Computed values

r2SCAN meta-GGA gives cubic perovskite rubidium magnesium fluoride (space group Pm-3m) a volumetric mass density of 4.14 g/cm3, an E_hull (compound itself excluded from the hull) of -17 meV per atom and an atomisation energy per atom of 4.56 eV per atom.
r2SCAN+rVV10 gives rhombohedral InOF (indium oxyfluoride) (space group R-3m) a ΔH_f of -2.3 eV per atom.
r2SCAN meta-GGA predicts that Si: the Si(001) surface with 1 As, 2 B and 1 H added, structure 76010d has an E − E_initial of -0.23 eV.
r2SCAN+rVV10 predicts that monoclinic AgPo2Br (space group P2_1/c) has a ΔH_f of -0.2 eV per atom.
HSE06 hybrid DFT gives orthorhombic NaCl·H2O (space group Pmma) a calculated electronic band gap of 6.6 eV.
r2SCAN meta-GGA gives tetragonal CaLaCuO4 (space group I4mm) a volume per atom of 12 Å³/atom.
PBE predicts that Y3Si5-contacted silicon with 1/3 Sn occupancy of plane 1 at a doping level of 2×10²⁰/cm³ has an n-type barrier height φ_Bn of 0.0571 eV, a work of separation of 2.62 J m⁻², an energy depth of E_F within the slab's own electronic bands of 0.00 eV and a log₁₀(p-type contact resistivity ρ_c) of -8.17 Ω cm².
r2SCAN meta-GGA predicts that monoclinic KBa2Br5 (space group P2_1/c) has a magnetization M of 0.0 μB per atom.
evGW0 predicts that phenakite (beryllium silicate) has a calculated electronic band gap of 9.8 eV. In the lab, it shows a band gap of 8.5 eV (single crystal, 300 K, estimate from VUV reflection and luminescence excitation spectra).
r2SCAN+rVV10 gives monoclinic CsTlF2 (space group P2_1/m) a ΔH_f of -2.4 eV per atom.
r2SCAN meta-GGA predicts that hexagonal La3CuBeS6 (space group P6_3) has a calculated electronic band gap of 1.7 eV.
r2SCAN meta-GGA predicts that the (001) surface of LaRu2Ge2 (space group I4/mmm) has a surface formation energy of 1.1 J m⁻².
r2SCAN+U predicts that BaMnSbO6 (space group P312) has a max. atomic moment of 2.38 μ_B, a magnetic polarization J of 0.17 T, a spin polarization ratio at the Fermi energy (absolute value) of 100 % and an energy gain of the FM state over the most stable alternative spin configuration of 11 meV per magnetic atom.
DFT (PBEsol) predicts that hexagonal La3PdAg2In3 (space group P-62m) has a volumetric mass density of 8.21 g/cm3 and a density of states at the Fermi level of 0.63 per eV per atom.
HSE06+D3 gives tetragonal RbLiO (space group P4/nmm) a calculated smallest valence-to-conduction band separation at the same k-point of 4.51 eV, a volumetric mass density of 4.35 g/cm3 and an E_hull (compound itself excluded from the hull) of 8 meV per atom.
PBEsol's harmonic phonons, and in part a learned potential's expansion of a structure that it relaxed and DFT didn't predicts that tetragonal Rb3BrCl2 (space group P4/mmm) has a bandgap shift ΔE_g due to zero-point motion of -308 meV, a change in the energy gap at room temperature from its clamped-nuclei value of -842 meV and a dE_g/dT near 300 K of -2.193 meV/K.
the study of doping limits (r2SCAN, against HSE06's band edges) gives AlSbO4 (space group I41md) a p-type pinning energy relative to the VBM of 1.29 eV and an E_CBM − E_pin for n-type doping of -0.05 eV.
r2SCAN+rVV10 predicts that the (10-12) face of trigonal BaInGeH (space group P-3m1) has a surface formation energy of 0.7 J m⁻².
r2SCAN meta-GGA gives CsBeScTe3 (space group Cmcm) a volumetric mass density of 4.74 g/cm3, an E_hull (compound itself excluded from the hull) of -18 meV per atom and an atomisation energy per atom of 3.71 eV per atom.
r2SCAN meta-GGA gives LuYNi (space group Pnma) a ΔH_f of -0.3 eV per atom.
r2SCAN+rVV10 gives rhombohedral KCoO2 (space group R-3m) a volumetric mass density of 4.97 g/cm3 and an atomisation energy per atom of 4.38 eV per atom. In experiments on KCoO2 (tetragonal, P4/nmm), the density is 3.65 g/cm³ (powder, directly measured, not X-ray density).
r2SCAN meta-GGA gives orthorhombic TbNiZn (space group Cmcm) a volume per atom of 18 Å³/atom.
HSE06 with charge correction, with the valence edge from PBE+U shifted to HSE06 predicts that Be–O in 4 nm of Ga17In19N36 has a level position in the gap, E_t − E_VBM of 0.1658 eV.
DFT (PBE) predicts that the (0001) face of rhombohedral LiLa2Ir3 (space group R-3m) has a vacuum work function of 2.3 eV.
HSE06 hybrid DFT gives rhombohedral RbDyO2 (space group R-3m) (remark: 4f levels left out) a calculated smallest valence-to-conduction band separation at the same k-point of 5.23 eV.
r2SCAN+rVV10 gives orthorhombic Ac2RuAl (space group Pmmn) a ΔH_f of -0.3 eV per atom.
r2SCAN meta-GGA gives C: diamond with 1 B and 1 S added, and 4 C removed, structure 6ceaf6 an E − E_initial of -0.67 eV.
r2SCAN+D4 predicts that tetragonal ZrNCl (zirconium nitride chloride) (space group P4/nmm) has a magnetization M of 0.0 μB per atom.
DFT (PBE) gives PtIn3 (space group Cmce) a volume per atom of 24 Å³/atom.
r2SCAN meta-GGA gives sillimanite (Al2SiO5) a volume per atom of 10 Å³/atom. In experiments on it, the volume is 10.35 Å³/atom (diffraction).
RPBE predicts that the (100) surface of Rh2SnSbP2 (space group P21) has a RPBE adsorption energy of C of 3.77 eV, an adsorption energy of CH3 calculated with the RPBE functional of 0.51 eV and a RPBE-calculated ΔE_ads(C) − ΔE_ads(CH3) of 3.26 eV.
r2SCAN meta-GGA gives orthorhombic Ba2ScInO5 (space group Ima2) a volumetric mass density of 5.74 g/cm3, an E_hull (compound itself excluded from the hull) of 10 meV per atom and an atomisation energy per atom of 5.62 eV per atom.